As measured, CrSi2 (P6222) has a bulk modulus of 172 GPa (single crystal). According to SevenNet-0 (machine-learned potential), CrSi2 (Fddd) has a bulk elastic modulus of 187 GPa.
In the lab, MgSiN2 (Pna21) shows a smallest direct gap of 6.35 eV (film, optical transmittance). At the HSE06@PBE level, chalcopyrite MgSiN2 (I-42d) shows a computed smallest direct gap of 4.975 eV.
At the r²SCAN+SOC level, AgCu2Bi4 (R-3m) (remark: doubtful: it relaxed to a cell whose proportions differ from the given one's by over 8%) shows an average volume per atom of 25.0 Å3/atom.
At the PET-OMat-S (machine-learned potential) level, Co2Cu3Ni3 (Pm) shows a minimum optical phonon frequency ω_min at the Γ point (imaginary modes negative) of 137.3 1/cm.
At the r²SCAN+SOC level, Cu4In3Bi (C2/m) shows a D(E) averaged from about 0.4 eV below to about 0.4 eV above E_F of 0.373 states/eV per atom.
According to r²SCAN+D3(BJ), W4S6TeSe (Pm) has a lattice parameter a of 5.584 Å, a b of 3.228 Å, a c-axis length of 12.90 Å, a density ρ of 8.182 g cm⁻³, a mean distance to the closest neighbouring atom of 2.444 Å and an interaxial angle β in the conventional cell of 98.27 °.
According to DFT-HSE06, Pb4GeS5 (I4) (-0.8% biaxial strain in the (001) plane) has a strong-absorption onset (α = 10 μm⁻¹) of 1.863 eV, a R at 589 nm of 42.12 %, a refractive index at a wavelength of 589 nm of 4.560, an extinction coefficient k at 589 nm of 0.775, a refractive index at a wavelength of 193 nm of 1.043 and an extinction coefficient k at 193 nm of 1.935.
At the DFT-HSE06 level, Cu2SO3 (P21/c) shows a strong-absorption onset (α = 10 μm⁻¹) of 3.679 eV, a R at 589 nm of 13.74 %, a refractive index at a wavelength of 589 nm of 2.178, an extinction coefficient k at 589 nm of 0.000, a refractive index at a wavelength of 193 nm of 1.940 and an extinction coefficient k at 193 nm of 0.905.
At the optPBE-vdW level, Cu4Rh (I4/m) shows a computed band-gap energy of 0.00 eV.
At the DFT (LDA) level, ordered WSe0.25Te1.75 (P3m1) (remark: doubtful: it includes the strain energy of another functional's geometry) shows a formation energy of -0.15 eV/atom.
According to vdW-DF-C09, MgO2 (Pa-3) (remark: doubtful) has a CBM effective mass of 1.98 mₑ.
At the optB86b-vdW level, Ti3S4Te2 (C2/m) shows a D(E) averaged from about 0.2 eV below to about 0.2 eV above E_F of 0.308 states/eV per atom.
According to r²SCAN+rVV10, CTe2 (Pnma) has a computed band-gap energy of 0.77 eV.
At the DFT-r2SCAN level, FeZn (P4/mmm) shows a D(E) averaged from about 0.2 eV below to about 0.2 eV above E_F of 0.409 states/eV per atom, a mean magnitude of the group velocity on the Fermi surface of 5.811 10⁵ m/s, a spin polarization P close to the Fermi level of -37.20 % and a largest local magnetic moment (spin contribution) of 2.722 μB.
At the DFT-r2SCAN level, In2CN2O2 (P-3m1) shows an average volume per atom of 12.5 Å3/atom.
According to DFT-PBEsol, FeGaIn (Pmmm) (ferromagnetic (100) planes stacked antiferromagnetically) has a net magnetization of 0.00 μB per atom.